Zn2SnSiP4 [I-4], (121) surface | DFT (r2SCAN) | surface energy σ 0.94 J/m2
CeMg2Si2-type BaPd$_2$As$_2$, (112) surface | DFT (r2SCAN) | surface energy σ 0.75 J/m2
monoclinic HfO$_2$, Li at an interstitial site | the study of a defect (r2SCAN, against HSE06's band edges, with one trapped carrier's self-interaction removed) | ΔE$_f$ of the defect at midgap under optimal growth conditions for its formation -0.41 eV | formation energy of the interstitial with the Fermi level at midgap, referenced to the pure element -0.89 eV
ZnTiN$_2$ [R-3m, no. 166] | r2SCAN, harmonic | r2SCAN frequency of the lowest optical mode at Γ (negative values denote imaginary frequencies) -139 cm-1 | ω$_{max}$(Γ) (r2SCAN, no LO-TO splitting) 667 cm-1 | softest cell-doubling zone-boundary phonon in r2SCAN (imaginary frequencies given as negative) -127 cm-1 | phonon ω$_{min}$ (r2SCAN, negative if imaginary, else 0) -139 cm-1 | highest phonon frequency calculated with r2SCAN 678 cm-1
HoCrO$_3$ [Pnma, no. 62], (121) surface | r2SCAN+rVV10 (remark: about 0.3 eV less on a face of like energy; 4f levels left out) | electron affinity E$_{ea}$ calculated with a semilocal XC functional 3.06 eV | ionization energy (IE) calculated with a semilocal XC functional 5.60 eV
Ti$_3$MoIr$_2$ [P-3m1, no. 164], (01-12) surface | DFT (r2SCAN) | surface energy σ 2.78 J/m2
NdTh$_2$Pd$_2$Si$_4$ [C2/m, no. 12] | DFT (r2SCAN) | formation enthalpy -0.97 eV per atom
BaAg$_{12}$ [I4/mmm, no. 139], (101) surface | DFT (r2SCAN) | adsorption energy of the undissociated H$_2$O molecule with the r²SCAN meta-GGA -0.74 eV
LaAsSe [Pnma, no. 62] | DFT (r2SCAN) | atomic volume 25.8 Å^3/atom
NiAgSn$_2$ [P-3m1, no. 164], neutral vacant Sn site | DFT (r2SCAN) | change in net magnetic moment per vacancy 0.00 μ_B
SrNb$_8$O$_{14}$ [Pbam, no. 55] | DFT (PBEsol) | incompressibility 188 GPa
Zr3TaSi2 [Fmm2], (113) surface | DFT (r2SCAN) | surface energy σ 2.25 J/m2
Ni$_3$Sn$_4$ [C2/m, no. 12], (001) surface | RPBE | RPBE adsorption energy of OH 0.13 eV | E$_{ad}$ of Cl using RPBE -0.74 eV | difference in adsorption energy (Cl minus OH) calculated with the RPBE functional -0.863 eV
Mn$_2$Ga$_3$ [P4/m, no. 83] | DFT (r2SCAN) | computed bandgap energy 0.00 eV
Ti$_2$Ni$_3$Cu$_3$ [Pmm2, no. 25] | DFT (r2SCAN) | magnetization M 0.00 μB/atom
Sr5PbNb36O96 [C2] | hybrid DFT (HSE06) | computed bandgap energy 3.37 eV
Ca$_8$La$_8$Mn$_7$Fe$_8$ZrO$_{48}$ [P1, no. 1] | r2SCAN+U | maximum local magnetic moment 3.92 μ_B | volume magnetization μ$_{0M}$ 0.77 T | FM stabilisation energy against the most favourable competing order 6 meV per magnetic atom
AuTl$_2$Sn$_3$ [Cm, no. 8] | DFT (r2SCAN) | density 9.50 g/cc | cohesive energy 2.90 eV per atom | electronic density of states at the Fermi level N(E$_F$) 0.35 per eV per atom
Ga$_2$SnTe [I-42d, no. 122], (110) surface | DFT (r2SCAN) | surface energy σ 0.49 J/m2
PdSi$_{15}$B$_8$P$_8$ [C2, no. 5], (221) surface | DFT (r2SCAN) | surface energy σ 1.50 J/m2
Mg$_{16}$InGa$_7$P$_8$N$_{32}$ [Cm, no. 8], (021) surface | DFT (r2SCAN) (remark: may be polar) | surface energy σ 2.20 J/m2
HoY$_3$Fe$_4$Ge$_8$O$_{28}$ [P1, no. 1] | r2SCAN+U | density 5.14 g/cc | energy relative to competing phases 25 meV atom⁻¹
LaMg$_2$Sb$_2$ [P-3m1, no. 164] | r2SCAN+rVV10 | magnetization M 0.00 μB/atom
Ag$_2$HgSnTeSe$_3$ [Cm, no. 8] | r2SCAN+rVV10 | density 6.46 g/cc | energy relative to competing phases 31 meV atom⁻¹ | cohesive energy 2.85 eV per atom
Ba$_8$Ag$_7$SnTe$_8$F$_8$ [F222, no. 22], (111) surface | r2SCAN+rVV10 | surface energy σ 0.51 J/m2
Ti$_4$N [Cmmm, no. 65], (201) surface | the study of adsorption in HSE06+D4 (starting from r2SCAN's structures) | H adsorption energy (HSE06+D4) -1.65 eV
ZrFe$_2$Si$_2$ [I4/mmm, no. 139], element: Fe | r2SCAN, contact part | Fermi contact hyperfine field at Fe 12.3 T
Ca2SnGe2 [P4/mbm], (211) surface | DFT (r2SCAN) | surface energy σ 0.68 J/m2
La3MnN5 [I4/mcm] | r2SCAN+rVV10 | formation enthalpy -1.32 eV per atom
MgZn$_3$Te$_4$ [I-42m, no. 121] | r2SCANh | computed minimum direct energy gap 2.53 eV | density 5.09 g/cc | energy relative to competing phases 13 meV atom⁻¹; vs measured: MgZn3Te4 (alloy, F-43m): band gap = 2.4 eV (UV-vis-NIR transmittance)
V$_6$CoRh [Pm-3, no. 200] | DFT (r2SCAN) (remark: the magnetic order is undecided) | magnetization M 0.00 μB/atom
LaScCu4(11-24) slab [P6/mmm, no. 191] | r2SCAN+rVV10 | workfunction 3.41 eV